Benchmark for C18H14Cl4N2O6 (P-1)

Volume: calculated: r2SCAN+rVV10 10.77 Å³/atom | measured: 11.39 Å³/atom (296 K, diffraction)